Simulation summary

Within DFT-PBEsol, CsVMo2O8 [P-3m1, no. 164] (at 8 GPa) is found to have a volume of 15.5 Å³/atom. When CsVMo2O8 (P-3m1) at ambient pressure is measured, the volume is 18.45 Å³/atom (diffraction). Within DFT-r2SCAN, Si3As4 [P63/m, no. 176] is found to have a volume of 24.8 Å³/atom. Within rev-vdW-DF2, Zr4Pb4C5Ge3 [P3m1] is found to have a volume of 21.2 Å³/atom. orthorhombic tridymite (SiO2) [C2221, no. 20] was studied in MACE-MPA-0 (machine-learned potential), where its volume equals 15.8 Å³/atom. Measurements on it find a volume of 15.08 Å³/atom (diffraction). Within SevenNet-l3i5 (machine-learned potential), BiSbTe3 [Immm] is found to have a volume of 33.6 Å³/atom. HfPt6Si6 [P6/mmm, no. 191] (at 10 GPa) was studied in DFT-PBEsol, where its volume equals 14.6 Å³/atom. Within SevenNet-l3i5 (machine-learned potential), FePb2TaO6 [Fm-3m, no. 225] (remark: not the ground state) is found to have a volume of 13.2 Å³/atom. Within PBE+D3(BJ), chalcopyrite ZnGeAs2 (-1% (110) biaxial strain) is found to have a volume of 23.0 Å³/atom. In the lab, unstrained ZnGeAs2 (I-42d) shows a volume of 22.40 Å³/atom (diffraction).